Within PBEsol, a freestanding sheet of tantalum diselenide (TaSe2) (fixed TaS2 cell) is found to have a work function of 5.3 eV.

Within LDA, 1T-tantalum(IV) sulfide (under 8 GPa) is found to have a volume of 16 Å³ per atom. In experiments on TaS2 (Fmm2) at ambient pressure, the volume is 35.06 Å³/atom (diffraction).

Fe2PtNi in I4/mmm was studied in EAM (force field), where its elastic constant C44 equals 88.70 GPa and its Poisson's ratio (Hill average) equals 0.380.

Within PBE, In3AlAs4 in Cm (+2% uniaxial strain along [100]) is found to have an energy relative to the unstrained cell of 2.801 meV/atom and a uniaxial stress, positive in tension of 1.730 GPa.